Within LDA, a neutral In vacancy (site 2 of 3) in In3Al2P5 (space group Cm) (30-atom cell) (remark: doubtful: the moment doesn't fit the electron count, so bands are partly filled on this k-mesh) is found to have a calculated max. energy gap near E_F of 1.182 eV and a calculated ε(lowest unoccupied) − ε(highest occupied) of 0.000 eV. In the lab, In3Al2P5 (alloy, P63mc) shows a band gap of 2.23 eV (nanostructure, 300 K, photoluminescence).

Zn2MgS3 (space group P6_3mc) was studied in DSH, where its calculated max. energy gap near E_F equals 4.350 eV and its calculated ε(lowest unoccupied) − ε(highest occupied) equals 4.350 eV.

Tellurium on the silicon site in beta-cristobalite silicon(IV) oxide (space group I-42d) (1-in-8 replacement) was studied in HSE, where its calculated max. energy gap near E_F equals 5.457 eV and its calculated ε(lowest unoccupied) − ε(highest occupied) equals 5.457 eV. Experiment gives undoped SiO2 (phase not stated) a band gap of 9.0 eV (300 K).

As substituting for Si in In2Si2O7 (space group C2/m) (1 in 8) was studied in LDA, where its calculated max. energy gap near E_F equals 2.430 eV and its calculated ε(lowest unoccupied) − ε(highest occupied) equals 0.000 eV.